How well do first-principles methods describe NaSi (C2/c)?

Highest zone-center phonon (calculated without LO-TO splitting): experiment: 480 cm⁻¹ (powder, Raman at ambient conditions) | calculated: r2SCAN meta-GGA 504 cm⁻¹
Bulk modulus: experiment: 24 GPa (powder, Murnaghan equation of state) | calculated: r2SCAN meta-GGA 21 GPa; r2SCAN+rVV10 24 GPa
Volume: experiment: 24.23 Å³/atom (293 K, diffraction) | calculated: GGA-PBEsol 23.01 Å³/atom; GGA-PBE 24.25 Å³/atom; r2SCAN+rVV10 23.23 Å³/atom; r2SCAN meta-GGA 23.67 Å³/atom; PET-MAD-S 1.6 (machine-learned potential) 23.36 Å³/atom; vdW-DF-cx 23.65 Å³/atom; SevenNet-l3i5+D3(BJ) (machine-learned potential) 21.61 Å³/atom